Task: estimate the DFT-PBEsol result for NiCu2Al in P2/m (+2.4% biaxial strain in the (010) plane).
Answer: distance from copper to the furthest atom in its first coordination sphere 2.656 Å and relative change in the (010) interplanar spacing -2.418 %

As measured, unstrained NiO (NaCl type, rhombohedrally distorted, R-3m) has an ordered moment of 1.8 μB (for Ni).
Task: estimate the DFT-PBEsol result for NiO (nickel oxide) in R-3m, #166 (shear strain of +3.6% between the [1-100] and [0001] directions).
Answer: maximum spin magnetic moment on a single atom 1.261 μB, E(ε) − E(0) 3.620 meV per atom and τ 3.669 GPa

Q: What does SCAN give for gamma′-TiCo$_3$ (remark: doubtful)?
A: The net spin moment is 0.70 Bohr magnetons per atom.

Q: What does DFT-PBEsol give for CPb$_2$ in Imma, #74?
A: The formation energy is 0.79 eV/atom.

Q: What does DFT (LDA) give for tetragonal ordered GeS$_{0.2}$Se$_{0.2}$Te$_{0.6}$ in #107?
A: The formation energy is -0.18 eV/atom.

Q: What does DFT-PBE give for NbMo in Pm-3m, #221 (in the unit cell of WMo) (remark: without LO-TO splitting)?
A: The highest-frequency Γ mode without LO–TO splitting is 271 1/cm.

Q: What does r2SCAN+rVV10 give for MnP-type iron monophosphide (-3% equibiaxial strain in (010)) (remark: doubtful)?
A: The density of states within about 0.2 eV of the Fermi energy is 0.204 states/eV per atom.

Task: estimate the r2SCAN+D3(BJ) result for Sn4S3Se4Te in P3m1 (+1.5% uniaxial strain along [0001]).
Answer: average transverse strain -0.105 %

Measurements on unstrained Fe (Im-3m) find a saturation moment per atom of 2.218 μB.
Q: What does DFT-PBE give for bcc Fe in Im-3m (-1% biaxial strain in the (001) plane)?
A: The net spin moment is 2.17 Bohr magnetons per atom.

Q: What does WC give for In$_3$GaTe$_2$Se$_2$ in F222, #22 (uniaxial strain ∥ [001]: -1%)?
A: The calculated energy band gap is 0.00 eV.

Q: What does rev-vdW-DF2 give for AlN (aluminum nitride) in P6$_3$/mmc, #194?
A: The harmonic mean of the directional hole effective masses is 1.984 m_0.

Q: What does DFT (LDA) give for K$_5$CuSb$_2$ in R-3m, #166 (-1.2% equibiaxial strain in (0001)) (remark: doubtful)?
A: The harmonic mean of the directional hole effective masses is 1.064 m_0.

Experimentally, unstrained GaN (P63mc) has a band gap of 3.45 eV (298 K, direct).
Task: estimate the HSE06@PBE result for hexagonal gallium nitride (uniaxial strain ∥ [1-100]: +2%).
Answer: calculated lowest direct bandgap 2.793 eV

Q: What does DFT-PBEsol give for CoAuCu$_2$Zn$_4$ in Pmmm, #47?
A: The cell parameter a is 3.508 Å, the b lattice parameter is 5.379 Å, the lattice constant c is 5.453 Å, the ρ is 10.40 g/cm³ and the average nearest-neighbor distance ⟨d$_{NN}$⟩ is 2.571 Å.

Task: estimate the MACE-MPA-0 (machine-learned potential) result for AgBiO$_2$ in C2/c, #15.
Answer: V/N 16.6 Å³ per atom

Task: estimate the DFT-PBEsol result for TiTaSiGe in Pmmm, #47.
Answer: density of states within about 0.2 eV of the Fermi energy 0.531 states/eV per atom

Experimentally, unstrained AlCu (C2/m) has a volume of 14.03 Å³/atom (diffraction).
Task: estimate the EAM (force field) result for η2-AlCu (uniaxial strain ∥ [001]: +4.5%).
Answer: V/N 13.6 Å³ per atom

Task: estimate the DFT-PBE result for Al$_3$As$_2$PO$_{12}$ in C2, #5 (uniaxial strain ∥ [001]: +0.8%).
Answer: E(ε) − E(0) 0.123 meV per atom and uniaxial tensile stress (negative in compression) 0.557 GPa

Task: estimate the DFT-PBE result for Fe$_2$Co$_3$Ni in P3m1, #156 (+3% equibiaxial strain in (11-20)).
Answer: net spin moment 1.82 Bohr magnetons per atom

Q: What does DFT-PBE give for IrSi (iridium monosilicide) in P2$_1$3, #198 (in the unit cell of NiSi) (remark: doubtful)?
A: The density of states within about 0.2 eV of the Fermi energy is 0.064 states/eV per atom.

Q: What does DFT-PBE give for PtZn in P6$_3$/mmc, #194 (remark: without LO-TO splitting)?
A: The highest-frequency Γ mode without LO–TO splitting is 194 1/cm.

Q: What does DFT-PBE give for Ca3CTe in Pm-3m (-1.5% uniaxial strain along [001])?
A: The calculated energy band gap is 0.00 eV.

Task: estimate the LDA+U result for LaAl$_2$TiO$_6$ in P3m1, #156.
Answer: calculated energy band gap 0.00 eV

Q: What does PET-OMat-S (machine-learned potential) give for MnFePd$_2$ in P4/mmm, #123 (remark: not the ground state; without LO-TO splitting)?
A: The highest-frequency Γ mode without LO–TO splitting is 225 1/cm.

Q: What does PET-OMat-S (machine-learned potential) give for Sc2GaBi3 in P-6m2 (remark: without LO-TO splitting)?
A: The highest-frequency Γ mode without LO–TO splitting is 222 1/cm.

Q: What does DFT-r2SCAN give for Ni$_3$Cu$_3$Sn$_2$ in Amm2, #38?
A: The density of states within about 0.2 eV of the Fermi energy is 0.501 states/eV per atom.

Task: estimate the GFN1-xTB (tight binding) result for Ga$_6$P$_4$AsSb in Cm, #8.
Answer: bulk modulus B 64 GPa

Q: What does HSE06@PBE give for AgBaLaTeO6 in F-43m?
A: The calculated lowest direct bandgap is 2.304 eV.

Task: estimate the DFT-PBEsol result for HfVSe$_4$ in P2/m, #10.
Answer: maximum spin magnetic moment on a single atom 1.539 μB

Q: What does PBE+D3(BJ) give for chalcopyrite copper gallium diselenide (+1.2% equibiaxial strain in (001))?
A: The E(ε) − E(0) is 1.514 meV per atom and the mean in-plane stress σ$_∥$ (positive = tensile) is 0.901 GPa.

Task: estimate the DFT-PBEsol result for Cd2SeTe in R3m.
Answer: speed of sound (shear waves, polycrystal) 1.590 km s⁻¹ and Debye temperature from elastic wave velocities 169.3 K

Experimentally, MoO2 (P42/mnm) has a volume of 11.02 Å³/atom (diffraction).
Task: estimate the DFT-PBEsol result for rutile molybdenum dioxide.
Answer: V/N 11.2 Å³ per atom